DFT results

| formula | symmetry | case | theory | result | expt. |
|---|---|---|---|---|---|
| bcc elemental antimony | - | - | PET-MAD-S 1.6 (machine-learned potential) | volume per atom 26.8 Å³ per atom | Sb (R-3m): volume = 30.14 Å³/atom (diffraction) |
| Si7C3Ge4 | R3m, No. 160 | (0001) in-plane biaxial strain of -1% | GFN1-xTB (tight binding) | N(E) within ~0.4 eV of EF 0.115 states/eV per atom | - |
| GeSi2 | Cm, No. 8 | -1% [100] uniaxial strain | PBEsol | unit-cell parameter a 14.34 Å; cell parameter along the b axis 3.896 Å; cell parameter along the c axis 9.323 Å; density 3.418 g cm⁻³; mean nearest-neighbour (NN) spacing 2.365 Å; shortest Ge–neighbor distance in the first coordination shell 2.388 Å | - |
| trigonal Te | P3221 | +0.8% uniaxial strain along [1-100] | SevenNet-l3i5 (machine-learned potential) | volume per atom 35.4 Å³ per atom | unstrained Te (P3121): volume = 33.94 Å³/atom (diffraction) |
| RuPtNi6 | Pmm2, No. 25 | - | PBEsol | magnetic moment 0.58 μB/atom | - |
| Pd2Ni2SiGe3 | Pm, No. 6 | -1.5% [100] uniaxial strain | PBEsol | volume per atom 14.1 Å³ per atom | - |
| Ni2HfTiO6 | R3, No. 146 | (0001) in-plane biaxial strain of +0.8% | PBEsol | magnetic moment 0.40 μB/atom | - |
| HfZrO4 | Pmmn | -0.5% uniaxial strain along [100] | AM05 | electron band mass 0.86 m0 | - |
| Mg4SnSiO8 | F-43m, No. 216 | (001) in-plane biaxial strain of -1.5% | PBE | lowest zone-centre optic mode frequency (negative when imaginary) 159.5 cm-1; average high-frequency dielectric constant 3.366; long-wavelength refractive index n∞ averaged over polarisation directions 1.835; double refraction (ne − no) 0.014 | - |
| LiFeP | P4/nmm, No. 129 | uniaxial ε_[001] = +3%, ε⊥ = 0 | LDA | N(E) within ~0.2 eV of EF 0.512 states/eV per atom; strain energy 3.933 meV/atom; longitudinal stress in uniaxial tension (+) or compression (−) 3.381 GPa | - |
| Al4PAs2Sb | Pmm2, No. 25 | uniaxial ε_[001] = +1%, ε⊥ = 0 | GFN1-xTB (tight binding) | strain energy 0.674 meV/atom; longitudinal stress in uniaxial tension (+) or compression (−) 0.921 GPa | - |
| InBP2 | P-4m2, No. 115 | - | PBEsol | lowest zone-centre optic mode frequency (negative when imaginary) 38.66 cm-1 | - |